crystal & space group & case & method & remark & magnetic moment per atom [Bohr magnetons per atom] & experiment \\
\hline
iron cobalt palladium boride (FeCoPd$_2$B$_2$) & Fmm2 & - & PBEsol & - & 0.56 & - \\
CoVC2 & Pnma & - & PBE & - & 0.00 & - \\
manganese copper phosphide (MnCuP) & Pnma & - & PBEsol & - & 0.38 & - \\
hafnium zirconium chromium nitride (Hf$_2$ZrCrN$_4$) & Pmm2 & - & PBE & - & 0.31 & - \\
Ruddlesden-Popper Sr$_3$Fe$_2$O$_6$ & - & - & r2SCAN & - & 0.00 & - \\
calcium yttrium chromium oxide (CaY$_2$CrO$_6$) & R-3 & (0001) biaxial strain, ε = -2% & PBEsol & - & 0.20 & - \\
intermetallic TiNbCo$_6$ & P-6m2 & [0001]–[1-100] shear strain: +0.75% & PBEsol & - & 0.00 & - \\
cobalt chloride (CoCl$_2$) & C2/m & - & vdW-DF-cx & - & 0.00 & - \\
intermetallic IrCo$_2$NiCu$_4$ & P4/mmm & - & PBEsol & - & 0.52 & - \\
FeC2N2S2 & C2/m & - & rev-vdW-DF2 & - & 0.57 & - \\
NbCrN2 & P3m1 & - & LDA & - & 0.32 & - \\
chromium manganese phosphide (CrMnP$_2$) & P-3m1 & - & revPBE & - & 0.34 & - \\
Bi2TiAlO6 & No. 38 & uniaxial strain ∥ [010]: -1% & PBEsol & - & 0.05 & - \\
Co$_8$Si$_3$Ge & Pm & ferromagnetic configuration & PBEsol & - & 0.17 & - \\
potassium cobalt oxide (K$_2$Co$_3$O$_4$) & C2/c & - & PBE+U & - & 0.00 & - \\
intermetallic CuCo$_2$ & P-3m1 & - & r2SCAN & - & 1.17 & - \\
SrNi$_2$B$_2$O$_6$ & I4/mcm & - & r2SCAN & - & 0.00 & - \\
Li$_2$Cr$_3$SeO$_8$ & R-3m & - & revTPSS & - & 0.57 & - \\
intermetallic RhCo$_4$ & R-3m & uniaxially strained by +0.5% along [0001] & PBEsol & - & 1.43 & - \\
cerium lanthanum cobalt silicide (CeLaCo$_2$Si$_2$) & P4mm & (001) biaxial strain, ε = -1% & PBEsol & - & 0.23 & - \\
W4VN5 & I4/m & - & r2SCAN & - & 0.24 & - \\
intermetallic Ni$_3$Fe & C2/m & - & PBEsol & - & 1.11 & Fe0.25Ni0.75 (Pm-3m): saturation moment per atom 1.22 μB (single crystal, 300 K, atomically ordered, volume magnetization) \\
Gd$_5$B$_8$Ge$_2$ & P4/mbm & - & PBE+U & - & 2.38 & - \\
Mn2HfTiO6 & R3 & - & LAK & - & 0.00 & - \\
PrBiTe$_2$Cl$_2$ & P4mm & uniaxially strained by +1% along [110] & PBE+D3(BJ) & - & 0.33 & - \\
intermetallic CrAuZn$_2$ & P4/mmm & - & r²SCAN+rVV10 & not the ground state & 0.93 & - \\
MnSe2O6 & P21/c & -1.5% uniaxial strain along [001] & r2SCAN & - & 0.33 & - \\
cesium sodium iron fluoride (Cs$_2$NaFeF$_6$) & Fm-3m & - & optB88-vdW & - & 0.50 & - \\
intermetallic PdNi$_2$ & Immm & uniaxially strained by +1.5% along [001] & WC & - & 0.59 & - \\
manganese zinc aluminum telluride (MnZnAl$_4$Te$_8$) & C2 & - & PW91 & - & 0.36 & - \\
barium titanium tantalum oxide (Ba$_2$TiTaO$_6$) & P4/mmm & - & HSE06 & - & 0.02 & - \\
tetragonal perovskite SrRuO$_3$ & I4/mcm & uniaxially strained by +3% along [110] & r2SCAN & - & 0.41 & unstrained SrRuO3 (orthorhombic perovskite, Pnma): saturation moment per atom 0.32 μB (single crystal, magnetization) \\